Calculated properties

optB88-vdW predicts that Rb2LiCdF6 in Fm-3m (+1% biaxial strain in the (001) plane) has a calculated band gap of 0.00 eV.

EAM (force field) gives Ti5MoCo4 in P4/mmm (+2.25% biaxial strain in the (001) plane) a total energy per atom referenced to zero strain of 4.478 meV/atom and a ⟨σ∥⟩ (tension positive) of 2.317 GPa.

rev-vdW-DF2 gives TiSnS2Se2 in P-3m1 an atomic volume of 22.9 Å3/atom.

r2SCAN predicts that Al4Se4TeS in Pmm2 (under biaxial strain of -1.5% in the (100) plane) (remark: doubtful) has an effective mass of electrons of 0.36 m_0.

PET-OMat-S (machine-learned potential) gives SrBiFeSnO6 in R3 (at the lattice parameters of SrBiFeTiO6) a B0 of 156 GPa.

MACE-MPA-0 (machine-learned potential) predicts that PdCu2Al in P4/mmm has a lowest optical-branch frequency at the BZ center (negative for an imaginary mode) of 122.1 cm⁻¹.

PBEsol predicts that Cd4MnS4Se in I-4 (magnetic ordering: ferromagnetic) has an elastic modulus C33 of 73.25 GPa, an elastic modulus C44 of 24.42 GPa, a largest atomic spin magnetic moment of 4.072 Bohr magnetons, an isotropic Poisson ratio (VRH) of 0.374, an aggregate compressional wave velocity VP of 4.144 km s⁻¹ and a vt (polycrystal) of 1.858 km s⁻¹.

r²SCAN+rVV10 predicts that HgB2C8N8 in P-3m1 (pressure: 1 GPa) (remark: doubtful) has a mh* (harmonic average over directions) of 3.858 m_0.

LDA gives CH6F6N3As in R-3m (on the lattice of CH6F6N3P) a calculated Eg (direct) of 3.124 eV.

HSE06 predicts that SrAu2Al2 in P4/nmm has a formation energy of -0.64 eV/atom.

PET-OMat-S (machine-learned potential) gives Ta5Hf4Ni in P4/mmm a B0 of 138 GPa.

r2SCAN predicts that AgCuHgGeSe4 in Ama2 has a lattice constant a of 8.646 angstrom, a b lattice parameter of 8.260 angstrom, a cell parameter along the c axis of 11.27 angstrom, a D_calc of 6.278 g/cc, a nearest-neighbor distance averaged over all atoms of 2.444 angstrom and a shortest Hg–neighbor distance in the first coordination shell of 2.572 angstrom.

HSE06 gives KB2BiO6 in R-3 a calculated Eg (direct) of 4.005 eV, a GH of 31.46 GPa, a Young's modulus (Voigt–Reuss–Hill average) of 79.32 GPa, an elastic modulus C11 of 155.3 GPa, an elastic modulus C12 of 35.94 GPa and an elastic modulus C13 of 31.28 GPa.

LDA predicts that indium monosulfide in P63/mmc (pressure: 8 GPa) has an atomic volume of 21.9 Å3/atom. As measured, InS (Pnnm) at ambient pressure has a volume of 23.29 Å³/atom (diffraction).

SevenNet-0 (machine-learned potential) predicts that AuSeO3 in P21/m has a lowest optical-branch frequency at the BZ center (negative for an imaginary mode) of -112.2 cm⁻¹.

MACE-MPA-0 (machine-learned potential) gives Ti4CoAg8Al3 in P4/mmm (pressure: 8 GPa) (remark: doubtful: it relaxed to a cell whose proportions differ from the given one's by over 8%) an atomic volume of 15.6 Å3/atom.

SCAN0 gives BaNiF6 in R-3m a calculated band gap of 4.95 eV.

PBEsol+DMFT gives Ru3Ni in I4/mmm (pressure: 2 GPa) a largest long-lived d-shell local moment in the paramagnetic state of 0.179 Bohr magnetons, a maximum instantaneous local moment of a d shell of 1.587 Bohr magnetons and a QP mass enhancement of 1.329.

r2SCAN predicts that HfGe7N8O4 in Imm2 (remark: doubtful) has a mh* (harmonic average over directions) of 0.624 m_0.

rVV10 predicts that CS14 in R-3m (at 1.5 GPa) has a lowest optical-branch frequency at the BZ center (negative for an imaginary mode) of 37.25 cm⁻¹.

MACE-MPA-0 (machine-learned potential) predicts that WCo2Cu in I4/mmm (remark: without LO-TO splitting) has a highest Γ-point phonon frequency of 242 cm⁻¹.

PBEsol gives Mn3Fe4Co in P2/m (at 5 GPa) a lattice constant a of 2.379 angstrom, a b lattice parameter of 3.933 angstrom, a cell parameter along the c axis of 9.025 angstrom, a D_calc of 8.826 g/cc, a nearest-neighbor distance averaged over all atoms of 2.368 angstrom and a shortest Co–neighbor distance in the first coordination shell of 2.379 angstrom.

GLLB-SC gives KLiNb2S6 in R3 a calculated Eg (direct) of 2.344 eV.

r2SCAN predicts that Pt3Co3Al2 in Pmmm has a formation energy of -0.51 eV/atom.

LAK gives BaCaBiBr in R-3m an atomic volume of 41.3 Å3/atom.

PBEsol gives NaInMoF6 in P312 a net magnetization of 0.22 Bohr magnetons per atom.

HSE06 gives Cu2SnTe3 in Cc (uniaxial strain ∥ [001]: -3%) (remark: doubtful) a calculated Eg (direct) of 0.243 eV.

PBEsol predicts that Ru9Pt in P-6m2 (pressure: 2.5 GPa) has an atomic volume of 13.4 Å3/atom.

r2SCAN gives NaBe4As3 in R-3m a lattice constant a of 3.778 angstrom, a cell parameter along the c axis of 31.08 angstrom, a D_calc of 3.680 g/cc and a nearest-neighbor distance averaged over all atoms of 2.320 angstrom.

PBEsol gives LaY2RhPd2Sn3 in Amm2 an atomic volume of 21.6 Å3/atom.

PBEsol gives Ba2MnZnO2SeS in P3m1 a formation energy of -1.75 eV/atom.

r2SCAN gives Pb3HgTe4 in P4/mmm (at 6 GPa) an atomic volume of 29.9 Å3/atom.